Task: estimate the PBE+D3(BJ) result for InVP₂Br₂ in P-6m2, no. 187 (ε_biax = -1% in the (0001) plane).
Answer: V/N 22.4 Å³ per atom

Task: estimate the MACE-MPA-0 (machine-learned potential) result for Pb₅S₂Se₃ in Immm, no. 71 (at 0.5 GPa).
Answer: V/N 28.8 Å³ per atom

Q: What does PBEsol give for SnGe₂SiO₈ in C2/m, no. 12 (ε_biax = +0.5% in the (001) plane)?
A: The V/N is 9.7 Å³ per atom.

Task: estimate the PBE result for V6SnSb in Pm-3.
Answer: V/N 15.1 Å³ per atom

Q: What does PBE+D3(BJ) give for In₃GaSe₃S in P3m1, no. 156 (ε_biax = -1% in the (0001) plane)?
A: The V/N is 26.9 Å³ per atom.

Task: estimate the PET-MAD-S 1.6 (machine-learned potential) result for Nb4CP3 in Pmmm (at 20 GPa).
Answer: V/N 13.8 Å³ per atom

Q: What does EAM (force field) give for intermetallic ZrAu in Pm-3m, no. 221?
A: The V/N is 21.2 Å³ per atom.

Task: estimate the PBE result for intermetallic Mn₂CuAuIn₈ in P422, no. 89 (uniaxial strain ε = -2% along [110]).
Answer: V/N 21.2 Å³ per atom

Task: estimate the PBEsol result for vanadium niobium nitride (V₂NbN₃) in P-6, no. 174 (ε_biax = +1.5% in the (0001) plane).
Answer: V/N 10.1 Å³ per atom

Q: What does rigid-ion Morse (force field) give for rutile SnO₂?
A: The V/N is 12.0 Å³ per atom.
Experimentally, it has a volume of 11.92 Å³/atom (diffraction).

Q: What does r2SCAN give for potassium platinum bromide (K₂PtBr₄) in P4/mmm, no. 123 (ε_biax = +2.4% in the (001) plane)?
A: The V/N is 35.1 Å³ per atom.

Q: What does PET-OMat-S (machine-learned potential) give for Ti₈CN₇ in Cmmm, no. 65 (ε_biax = +3% in the (001) plane)?
A: The V/N is 10.1 Å³ per atom.

Task: estimate the PET-OMAD-S (machine-learned potential) result for tantalum niobium nitride (TaNbN₂) in Amm2, no. 38 (Amm2-ordered, unlike-pair fraction 58%).
Answer: V/N 10.7 Å³ per atom

Task: estimate the MACE-MPA-0 (machine-learned potential) result for MnFePt2 in Pmmm (-1.6% uniaxial strain along [010]).
Answer: V/N 14.4 Å³ per atom

Task: estimate the r2SCAN result for As in Pm-3m.
Answer: V/N 19.8 Å³ per atom
Experiment gives As (R-3m) a volume of 21.33 Å³/atom (78 K, diffraction).

Task: estimate the PBE result for indium lead silicide (InPbSi) in P6₃/mmc, no. 194 (at 1.5 GPa).
Answer: V/N 24.5 Å³ per atom